Simulation summary

| crystal | system | theory | calculated band gap [eV] | observed |
|---|---|---|---|---|
| wolframite-type magnesium tungstate | under biaxial strain of +0.8% in the (001) plane | r2SCAN+rVV10 | 3.8 | unstrained MgWO4 (wolframite, monoclinic, P2/c): band gap 4.06 eV |